{"compound": "silver gold selenide AgAuSe2", "space_group": "C2/m", "system": "on the lattice of AgAuS2", "method": "r2SCAN", "⟨dNN⟩ [angstrom]": 2.495, "average of the 3 shortest interatomic distances from the Se site [angstrom]": 2.501}
{"compound": "Mn2Ru4Al3In3", "space_group": "I4/mmm", "method": "r2SCAN+rVV10", "magnetization M [μB/atom]": 0.6}
{"compound": "BaSrFe2Rh2P4", "space_group": "C222", "method": "r2SCAN", "theoretical density [g/cm3]": 6.054, "⟨dNN⟩ [angstrom]": 2.475, "lattice parameter a [angstrom]": 5.469, "b [angstrom]": 12.22, "cell parameter along the c axis [angstrom]": 5.469, "Ba–neighbour distance averaged over the 22 closest atoms [angstrom]": 3.608}
{"compound": "sodium magnesium zirconium sulfide Na2MgZrS4", "space_group": "P2/m", "method": "SevenNet-l3i5 (machine-learned potential)", "formation energy [eV atom⁻¹]": -1.4}
{"compound": "NaCl-type strontium monoselenide", "method": "GW (G0W0 from LDA)", "computed minimum vertical band gap [eV]": 3.865, "experiment": "smallest direct gap 4.47 eV (NaCl type, single crystal, 2 K, direct gap at X point)"}
{"compound": "PN2F5", "space_group": "P1", "method": "OFR2", "remark": "doubtful", "electron effective mass [m0]": 2.49}
{"compound": "Zr2Ti2PdPt3Si4", "space_group": "Fmm2", "method": "PET-OMat-S (machine-learned potential)", "arithmetic mean of the Voigt and Reuss shear moduli [GPa]": 67.33, "Hill-averaged Young's modulus [GPa]": 175.4, "Γ-point frequency of the computational cell's topmost phonon branch [cm-1]": 335.9, "mixing energy relative to ZrTiPt2Si2 and ZrTiPd2Si2 in the P-4m2 structure [meV/atom]": 1.861, "polycrystalline Poisson's ratio ν (Hill average)": 0.302, "longitudinal sound velocity vl (polycrystalline) [km/s]": 5.353}
{"compound": "rubidium potassium sodium hydride RbKNa4H6", "space_group": "C2/m", "method": "TASK", "electron effective mass [m0]": 0.76}
{"compound": "BeMg3SeTeS2", "space_group": "Cm", "system": "+1.6% uniaxial strain along [010], other dimensions held", "method": "r2SCAN", "remark": "without LO-TO splitting", "highest-frequency Γ mode without LO–TO splitting [cm-1]": 479}
{"compound": "Pb2Sn2SeS2Te", "space_group": "Cm", "method": "LDA", "remark": "doubtful: it includes the strain energy of another functional's geometry", "formation energy [eV atom⁻¹]": -0.4}
{"compound": "Ti2CN", "space_group": "P63/mmc", "method": "BEEF-vdW", "electronic DOS in a window of about ±0.2 eV centered on the Fermi energy [states/eV per atom]": 0.408}
{"compound": "TaSi", "space_group": "Pnma", "method": "MACE-MPA-0 (machine-learned potential)", "volume per atom [Å^3/atom]": 15}
{"compound": "Y-Co-Ni-Pd compound Y6Co4NiPd", "space_group": "I4/mmm", "system": "+2.4% uniaxial strain along [100]", "method": "PET-OMat-S (machine-learned potential)", "remark": "without LO-TO splitting", "highest-frequency Γ mode without LO–TO splitting [cm-1]": 194}
{"compound": "Y3RuZn2", "space_group": "P4/mmm", "method": "r2SCAN", "remark": "without LO-TO splitting", "highest-frequency Γ mode without LO–TO splitting [cm-1]": 196}
{"compound": "titanium cobalt germanide TiCo4Ge3", "space_group": "I4/mmm", "method": "PBEsol", "transverse elastic wave velocity in the polycrystal [km/s]": 1.871, "Debye temperature ΘD from the average sound velocity [K]": 276.8}
{"compound": "hexagonal zinc(II) selenide", "system": "+2% biaxial strain in the (11-20) plane, other dimensions held", "method": "r2SCAN", "computed energy gap [eV]": 1.7, "experiment": "unstrained ZnSe (wurtzite, P63mc): band gap 2.8 eV"}
{"compound": "mercury zinc sulfide Hg4ZnS5", "space_group": "I-4m2", "system": "+0.5% uniaxial strain along [100]", "method": "Stillinger-Weber (force field)", "wavenumber of the lowest-lying optical phonon at the Brillouin zone centre (negative if imaginary) [cm-1]": 34.97}
{"compound": "In5As4Sb", "space_group": "R3m", "method": "SevenNet-0 (machine-learned potential)", "formation energy [eV atom⁻¹]": -0.2}
{"compound": "lanthanum platinum boride LaPt3B", "space_group": "Pm-3m", "method": "r2SCAN", "electronic DOS in a window of about ±0.2 eV centered on the Fermi energy [states/eV per atom]": 0.689}
{"compound": "tantalum aluminum germanide Ta4AlGe", "space_group": "I422", "method": "LDA", "volume per atom [Å^3/atom]": 16}
{"compound": "L12 CrNi3", "space_group": "Pm-3m", "system": "-1% uniaxial strain along [001]", "method": "WC", "electronic DOS in a window of about ±0.2 eV centered on the Fermi energy [states/eV per atom]": 1.171, "average electron speed at the Fermi level [10⁵ m/s]": 2.066, "spin polarization P close to the Fermi level [%]": 77.08, "maximum site-projected spin moment [Bohr magnetons]": 2.273}
{"compound": "SrCa3S4", "space_group": "P4/mmm", "method": "PBEsol", "remark": "without LO-TO splitting", "highest-frequency Γ mode without LO–TO splitting [cm-1]": 285}
{"compound": "Mg-La compound MgLa2", "space_group": "Cmcm", "system": "+0.5% biaxial strain in the (001) plane", "method": "SevenNet-l3i5 (machine-learned potential)", "wavenumber of the lowest-lying optical phonon at the Brillouin zone centre (negative if imaginary) [cm-1]": 24.24}
{"compound": "ZnGeN2 (zinc germanium dinitride)", "space_group": "R-3m", "system": "on the lattice of ZnSiN2", "method": "MGGAC", "computed minimum vertical band gap [eV]": 2.640, "experiment": "unstrained ZnGeN2 (Pna21): band gap 3.4 eV (photoluminescence)"}
{"compound": "Mg4AlNbO8", "space_group": "F-43m", "method": "TASK", "remark": "doubtful", "electron effective mass [m0]": 3.05}
{"compound": "CaAs2S4", "space_group": "R-3m", "method": "PBEsol+D3", "formation energy [eV atom⁻¹]": -0.8}
{"compound": "TlGe2Sb", "space_group": "I-42d", "method": "LDA", "volume per atom [Å^3/atom]": 29}
{"compound": "scandium nitride Sc3N2", "space_group": "R-3m", "method": "r2SCAN", "formation energy [eV atom⁻¹]": -1.7}
{"compound": "calcium lanthanum tantalum oxide Ca2LaTaO6", "space_group": "C2/m", "system": "+2.25% shear strain between [100] and [010]", "method": "r2SCAN", "wavenumber of the lowest-lying optical phonon at the Brillouin zone centre (negative if imaginary) [cm-1]": -35.81, "mean electronic dielectric constant ε∞": 4.117, "directionally averaged long-wavelength refractive index": 2.029}
{"compound": "Sn2CGe", "space_group": "P6_3mc", "method": "r2SCAN", "electronic DOS in a window of about ±0.2 eV centered on the Fermi energy [states/eV per atom]": 0.173}
{"compound": "wurtzite-derived Mg2PN3", "system": "-1% uniaxial strain along [001]", "method": "MACE-MPA-0 (machine-learned potential)", "volume per atom [Å^3/atom]": 11, "experiment": "unstrained Mg2PN3 (Cmc21): volume 10.87 Å³/atom (diffraction)"}
{"compound": "yttrium aluminum fluoride YAlF6", "space_group": "Fm-3m", "method": "r2SCAN", "lattice parameter a [angstrom]": 7.950, "theoretical density [g/cm3]": 3.039, "⟨dNN⟩ [angstrom]": 1.850}